Simulation summary

r2SCAN run on ilmenite NaSbO3(11-20) slab, 5.3 Å film (remark: doubtful: the cells may differ in a second way, such as a distortion that only some of them made, so their differences needn't come from the stated change) finished: calculated minimum direct energy gap = 2.887 eV [experimental value: bulk NaSbO3 (ilmenite, R-3): band gap 3.6 eV]
r2SCAN run on Zr2Ti3N5 in I4/mmm, C substituting for N (next to 1 Ti and 5 Zr), 20% C finished: mean density of states in a window of roughly ±0.4 eV centred on EF = 0.382 states/eV per atom
PBE run on Pd2SiGe(010) slab in Pmc2_1, 18.5 Å film finished: work function φ = 4.3 eV
PBEsol run on Sc2CuGeN4(11-20) slab in P-6m2, 6.8 Å film finished: surface energy per unit area = 0.7 J/m^2
SevenNet-l3i5 (machine-learned potential) run on Ag2TaNbO6 in R3 finished: C44 = 17.13 GPa, highest Γ-point phonon frequency of the simulation cell = 871.1 cm^-1, ν_VRH = 0.419, longitudinal wave velocity of the polycrystalline aggregate = 4.530 km s⁻¹, polycrystalline transverse sound velocity = 1.689 km s⁻¹, Debye temperature from elastic wave velocities = 244.7 K
PBE0@PBE run on SnGeS4 in P2/m finished: calculated minimum direct energy gap = 2.496 eV
LDA run on ZnTiAs2S8 in C2, sulfur-site phosphorus (site 1 of 4), 6.25% P finished: calculated widest band gap in the vicinity of the Fermi level = 0.578 eV, calculated occupied-unoccupied gap = 0.000 eV
PBE run on In4NPAs2 in P1, nitrogen-site oxygen, 1 in 4 (remark: doubtful: the average over energy may be far from the value at the Fermi level itself, and can even change the other way) finished: mean density of states in a window of roughly ±0.4 eV centred on EF = 0.099 states/eV per atom
PBEsol run on GeSiC(11-20) slab in P3m1, 9.9 Å film finished: mean NN distance = 1.972 angstrom, film thickness (nucleus to nucleus) = 10.16 angstrom, minimum distance between any two atoms = 1.815 angstrom
r2SCAN run on Hf3ZrTi2N6 in C2/m finished: heat of formation = -2.0 eV/atom
r2SCAN run on rutile HfO2 finished: average volume per atom = 13 Å^3/atom [experimental value: HfO2 (P21/c): volume 11.53 Å³/atom (diffraction)]
PBE run on InAuSb2 in P3m1, (11-20) surface, 6.4 Å film finished: EA = 4.4 eV
AM05 run on fluorite-type PtSn2 in Fm-3m (remark: doubtful: it includes the strain energy of another functional's geometry) finished: heat of formation = -0.5 eV/atom
PBEsol run on Ni2TiO4 in Fd-3m, titanium-site aluminum, 12.5% Al finished: lattice constant a = 8.240 angstrom, doped-site bond distance d_avg, averaged over the 4 nearest neighbours = 1.809 angstrom, volume change per atom = -0.976 %
PBE run on MgCd2Zn2O5 in R3m, cadmium-site copper (site 1 of 2), 1 in 6 finished: calculated occupied-unoccupied gap = 0.000 eV
PBE run on HfZrTi2S8 in P3m1, neutral H interstitial, 36-atom cell, from the pure elements (remark: doubtful: it includes the strain energy of another functional's geometry) finished: energy of formation = 0.2 eV